compound	space group	case	theory	remark	atomic volume [A^3/atom]	observed
Mg2LuZn4	I4/mmm	-	r2SCAN	-	17.7	-
CuMoO4-III	P-1	-3% biaxial strain in the (010) plane	PET-OMat-S (machine-learned potential)	not the ground state	11.3	unstrained CuMoO4 (P-1): volume = 11.13 Å³/atom (diffraction)
Al2S3	C2/m	-2% biaxial strain in the (001) plane	r²SCAN+D3(BJ)	-	21.6	-
Co2HfGe2	I4/mmm	-	r2SCAN	-	14.2	-
BaIn2O4	P6322	-	r2SCAN	-	19.3	BaIn2O4 (P21/c): volume = 14.68 Å³/atom (diffraction)
MgTi2C	R3m	-	rMS-RPBEl	-	15.7	-
ordered W0.5Mo0.5S2	P-6m2	-2% uniaxial strain along [11-20]	rev-vdW-DF2	-	17.8	-
Pb3O4	Pbam	-	r²SCAN-L	-	17.1	Pb3O4 (P42/mbc): volume = 18.20 Å³/atom (293 K, diffraction)
Ga3BP4	R3m	+2% uniaxial strain along [0001]	PET-MAD-S 1.6 (machine-learned potential)	-	18.2	-
zinc-blende HgSe	F-43m	-	AM05	-	29.3	volume = 28.15 Å³/atom (diffraction)
Sc3Ru2Au	P4/mmm	-	PBEsol	-	16.8	-
In4GaAl3P8	P-4m2	-	PET-OMat-S (machine-learned potential)	-	23.5	-